Computed values

Formula	Space group	System	Theory	Result	lab value
tetragonal Al2Mo	#139	-	PBEsol	density ρ 5.496 g/cm³; mean nearest-neighbor separation 2.671 Å; cell parameter a 3.217 Å; lattice constant c 8.753 Å; mean distance d_avg of the 14 nearest atoms from the Mo site 2.871 Å	-
rhombohedral AlLaO3	-	-	PBE	density ρ 6.395 g/cm³; mean nearest-neighbor separation 2.034 Å; cell parameter a 5.404 Å; lattice constant c 13.18 Å; mean distance d_avg of the 6 nearest atoms from the Al site 1.919 Å	density 6.51 g/cm³ (rhombohedral perovskite), a = 3.78 Å (perovskite)
AlB3As4	P-6m2	-	PBE+D3(BJ)	density ρ 3.748 g/cm³; mean nearest-neighbor separation 2.076 Å; cell parameter a 3.595 Å; lattice constant c 14.21 Å; mean distance d_avg of the 3 nearest atoms from the As site 2.076 Å	-
rutile GeO2	-	-	PBEsol	density ρ 6.143 g/cm³; mean nearest-neighbor separation 1.885 Å; cell parameter a 4.426 Å; lattice constant c 2.887 Å; mean distance d_avg of the 6 nearest atoms from the Ge site 1.896 Å	density 6.229 g/cm³ (tetragonal), a = 4.395, c = 2.852 Å (argutite (tetragonal))
trigonal Nb2SSe2Te	#156	P3m1 configuration, 19% heteroatomic pairs	r²SCAN+D3(BJ)	density ρ 6.163 g/cm³; mean nearest-neighbor separation 2.587 Å; cell parameter a 3.478 Å; lattice constant c 25.89 Å	-
monoclinic AgGa2In	#12	-	PBE	density ρ 7.315 g/cm³; mean nearest-neighbor separation 2.962 Å; cell parameter a 11.07 Å; lattice constant b 2.998 Å; lattice constant c 5.114 Å; cell angle beta (conventional cell) 104.5 deg	-
monoclinic CoFe4Mn	#6	-	PBEsol	density ρ 8.627 g/cm³; mean nearest-neighbor separation 2.407 Å; cell parameter a 2.408 Å; lattice constant b 3.938 Å; lattice constant c 6.846 Å; cell angle beta (conventional cell) 90.04 deg	-
cubic perovskite BaO3Sn	-	-	PBEsol	density ρ 7.141 g/cm³; mean nearest-neighbor separation 2.239 Å; cell parameter a 4.135 Å; mean distance d_avg of the 12 nearest atoms from the Ba site 2.924 Å	density 7.24 g/cm³ (cubic, 298 K), a = 4.116 Å (cubic perovskite)
tetragonal CuO4Sn3	#99	-	rev-vdW-DF2	density ρ 5.991 g/cm³; mean nearest-neighbor separation 2.136 Å; cell parameter a 3.844 Å; lattice constant c 9.073 Å; mean distance d_avg of the 4 nearest atoms from the Cu site 1.954 Å	-
orthorhombic CGeSn2	#25	-	PBE	density ρ 5.902 g/cm³; mean nearest-neighbor separation 2.259 Å; cell parameter a 3.246 Å; lattice constant b 4.313 Å; mean first-shell distance at the Sn site 2.752 Å	-
hexagonal AlHg	#187	-	PBEsol	density ρ 9.419 g/cm³; mean nearest-neighbor separation 2.913 Å; cell parameter a 3.211 Å; mean distance d_avg of the 12 nearest atoms from the Hg site 3.062 Å	-
hexagonal CdN2Si	#187	-	PBE+D3(BJ)	density ρ 4.840 g/cm³; mean nearest-neighbor separation 1.956 Å; cell parameter a 3.388 Å; lattice constant c 5.814 Å; mean distance d_avg of the 3 nearest atoms from the Cd site 1.956 Å	-
trigonal Al2InP3	#156	-	PBEsol	density ρ 3.290 g/cm³; mean nearest-neighbor separation 2.390 Å; cell parameter a 3.962 Å; lattice constant c 9.716 Å; mean distance d_avg of the 4 nearest atoms from the P site 2.429 Å	-
trigonal O2Sn	#154	-	PBE	density ρ 4.550 g/cm³; mean nearest-neighbor separation 1.971 Å; cell parameter a 5.464 Å; lattice constant c 6.382 Å; mean distance d_avg of the 4 nearest atoms from the Sn site 1.975 Å	O2Sn (phase not stated): density 6950 kg/m³, or 6.95 g/cm³ (tetragonal)
ScGaO3	Cm	-	r2SCAN	density ρ 4.809 g/cm³; mean nearest-neighbor separation 1.940 Å; cell parameter a 11.83 Å; lattice constant b 3.094 Å; lattice constant c 6.409 Å; cell angle beta (conventional cell) 106.7 deg	-
LiPdIn2	Fm-3m	-	PBE	density ρ 7.800 g/cm³; mean nearest-neighbor separation 2.873 Å; cell parameter a 6.635 Å; mean distance d_avg of the 8 nearest atoms from the Pd site 2.873 Å	-
orthorhombic O4Te3	#47	-	PBE+D3(BJ)	density ρ 4.897 g/cm³; mean nearest-neighbor separation 2.086 Å; cell parameter a 5.497 Å; lattice constant b 6.425 Å; lattice constant c 8.580 Å; mean first-shell distance at the Te site 2.101 Å	-
monoclinic HfN3TiZr	#15	-	PBEsol	density ρ 9.116 g/cm³; mean nearest-neighbor separation 2.178 Å; cell parameter a 5.431 Å; lattice constant b 9.421 Å; lattice constant c 5.435 Å; cell angle beta (conventional cell) 109.6 deg	-
orthorhombic O5TeZr	#38	-	PBEsol	density ρ 4.899 g/cm³; mean nearest-neighbor separation 1.920 Å; cell parameter a 3.868 Å; lattice constant b 3.908 Å; lattice constant c 13.40 Å; mean distance d_avg of the 6 nearest atoms from the Te site 1.943 Å	-
monoclinic Al8S2Se3Te3	#6	-	PBE+D3(BJ)	density ρ 3.587 g/cm³; mean nearest-neighbor separation 2.447 Å; cell parameter a 6.569 Å; lattice constant b 3.821 Å; lattice constant c 16.61 Å; cell angle beta (conventional cell) 92.00 deg	-
tetragonal ordered EuSe0.5Te0.5	#123	-	PBEsol	density ρ 7.160 g/cm³; mean nearest-neighbor separation 3.093 Å; cell parameter a 4.374 Å; lattice constant c 6.190 Å; mean distance d_avg of the 6 nearest atoms from the Eu site 3.093 Å	-
trigonal ordered Ti0.5Hf0.5C	#156	-	PBEsol	density ρ 7.798 g/cm³; mean nearest-neighbor separation 2.148 Å; cell parameter a 3.719 Å; lattice constant c 4.451 Å; mean distance d_avg of the 4 nearest atoms from the Hf site 2.164 Å	-
cubic B12Y	#225	-	PBEsol	density ρ 3.502 g/cm³; mean nearest-neighbor separation 1.794 Å; cell parameter a 7.457 Å; mean distance d_avg of the 24 nearest atoms from the Y site 2.772 Å	density 3.43 g/cm³ (UB12 type, X-ray density), a = 7.468 Å (cubic)
HfRuSi	F-43m	-	PBEsol	density ρ 9.592 g/cm³; mean nearest-neighbor separation 2.586 Å; cell parameter a 5.972 Å; mean distance d_avg of the 4 nearest atoms from the Hf site 2.586 Å	-